First-principles data

Q: What does LC-ωPBE give for ordered SrS$_{0.5}$Te$_{0.5}$ (R$\bar{3}$m, rhombohedral)?
A: The theoretical band gap E$_g$ is 6.98 eV.

Task: estimate the DFT (LDA) result for Cs$_2$HfBr$_6$ (R$\bar{3}$m, rhombohedral).
Answer: theoretical band gap E$_g$ 3.02 eV

Task: estimate the HISS result for LaSn (P21/m).
Answer: theoretical band gap E$_g$ 0.00 eV

Task: estimate the DFT (LDA) result for 2H-SnS2 (P-3m1).
Answer: theoretical band gap E$_g$ 1.22 eV
In the lab, it shows a band gap of 2.34 eV (indirect absorption edge at 5-300 K).

Task: estimate the hybrid DFT (HSE06) result for InGa$_2$AlAs$_4$ (Pmm2, orthorhombic) (+2.4% biaxial strain in the (100) plane, other dimensions held).
Answer: theoretical band gap E$_g$ 0.83 eV

Task: estimate the r2SCANh result for Au$_2$Ga$_2$TeSe$_3$ (C2, monoclinic).
Answer: theoretical band gap E$_g$ 0.98 eV

Q: What does hybrid DFT (HSE06) give for CaAu$_2$ (Imma, orthorhombic) (on the lattice of CaZn2)?
A: The theoretical band gap E$_g$ is 0.00 eV.

Q: What does r2SCAN0 give for Mg$_2$BeHgS$_4$ (R3m, rhombohedral)?
A: The theoretical band gap E$_g$ is 3.07 eV.

Q: What does DD-RSH-CAM give for β-SbO$_2$?
A: The theoretical band gap E$_g$ is 4.17 eV.
Measurements on SbO2 (phase not stated) find an optical gap of 2.95 eV (UV spectroscopy).

Q: What does DFT (LDA) give for ordered ZnSe$_{0.5}$Te$_{0.5}$ (P3m1, trigonal) (at 0.5 GPa)?
A: The theoretical band gap E$_g$ is 0.34 eV.
As measured, ZnSe0.5Te0.5 (alloy, F-43m) at ambient pressure has a band gap of 2.3 eV.

Task: estimate the hybrid DFT (HSE06) result for Ru$_2$IrNi$_2$Al$_5$ (P4mm, tetragonal).
Answer: theoretical band gap E$_g$ 0.00 eV

Q: What does HSE12 give for AlBN$_2$ (Cm, monoclinic) (+1% biaxial strain in the (010) plane, other dimensions held)?
A: The theoretical band gap E$_g$ is 3.94 eV.

Q: What does HISS give for Ge$_2$P$_2$Te$_5$ (P$\bar{3}$m1, trigonal)?
A: The theoretical band gap E$_g$ is 0.42 eV.

Q: What does HSEsol give for MgZrIrAl (F-43m) (on the lattice of MgZrIrIn)?
A: The theoretical band gap E$_g$ is 1.18 eV.

Q: What does AM05 give for NbSiC2 (P63mc)?
A: The theoretical band gap E$_g$ is 0.00 eV.

Task: estimate the DFT-PBEsol result for LaLuAg$_2$Cu$_2$Zn$_6$ (Imm2, orthorhombic) (+1.6% biaxial strain in the (010) plane).
Answer: theoretical band gap E$_g$ 0.00 eV

Task: estimate the hybrid DFT (HSE06) result for In6NP4As (R3) (+1% biaxial strain in the (0001) plane).
Answer: theoretical band gap E$_g$ 0.45 eV

Task: estimate the hybrid DFT (HSE06) result for Sr3La3AlGa2Si3 (C2).
Answer: theoretical band gap E$_g$ 0.00 eV

Task: estimate the hybrid DFT (HSE06) result for Rh2NiInB (P4/mmm).
Answer: theoretical band gap E$_g$ 0.00 eV

Q: What does hybrid DFT (HSE06) give for CaNiN (P4$_2$/mmc, tetragonal)?
A: The theoretical band gap E$_g$ is 0.00 eV.

Q: What does HISS+SOC give for Cs2SICl3Br2 (Fmm2)?
A: The theoretical band gap E$_g$ is 2.38 eV.

Task: estimate the r2SCANh result for ZrSn3O8 (Pmmm).
Answer: theoretical band gap E$_g$ 3.16 eV

Task: estimate the DFT-PBEsol result for Ca2Cu4SeO3 (Cm).
Answer: theoretical band gap E$_g$ 0.00 eV

Q: What does PBEsol+D3 give for InAl$_2$BP$_4$ (R3m, rhombohedral) (remark: doubtful: the gap is so narrow that the bands may be crossed or inverted)?
A: The theoretical band gap E$_g$ is 0.09 eV.

Task: estimate the PBEsol+DMFT result for CuAl2-type Ta$_2$Ni (+1.5% biaxial strain in the (001) plane).
Answer: theoretical band gap E$_g$ 0.00 eV
Experimentally, unstrained Ta2Ni (C16, I4/mcm) has a band gap of 0 eV (a metal, no gap).

Q: What does hybrid DFT (HSE06) give for HfZrTa$_2$Si$_2$ (Cm, monoclinic)?
A: The theoretical band gap E$_g$ is 0.00 eV.

Q: What does r2SCAN+SOC give for Y$_3$Au$_2$In (P4/mmm, tetragonal) (-1% biaxial strain in the (100) plane)?
A: The theoretical band gap E$_g$ is 0.00 eV.

Task: estimate the DFT-PBEsol result for pyrite-type SnN$_2$.
Answer: theoretical band gap E$_g$ 1.07 eV

Task: estimate the SCAN result for CsCdSb (P6$_3$/mmc, hexagonal).
Answer: theoretical band gap E$_g$ 0.00 eV

Q: What does hybrid DFT (HSE06) give for MoCu$_2$Ag (P4/mmm, tetragonal)?
A: The theoretical band gap E$_g$ is 0.00 eV.

Q: What does rVV10 give for Ga4Al2P3As3 (P-4m2) (+4.5% uniaxial strain along [100])?
A: The theoretical band gap E$_g$ is 0.88 eV.

Q: What does AM05 give for In$_2$BiSbS$_6$ (Pmn2$_1$, orthorhombic)?
A: The theoretical band gap E$_g$ is 1.46 eV.